According to DFT (LDA), Ga3AlN4 in R3m has a computed band gap of 2.20 eV. In the lab, Ga3AlN4 (alloy, P63mc) shows a band gap of 3.95 eV (film, 106 nm, 300 K, spectroscopic ellipsometry).

At the DFT-HSE06 level, a (10-10) slab of SnBr2 (tin(II) bromide) in P63/m (thickness t = 14.3 Å) shows a computed band gap of 3.34 eV. When bulk SnBr2 (Pnma) is measured, the band gap is 3.4 eV (powder, 300 K, diffuse reflectance).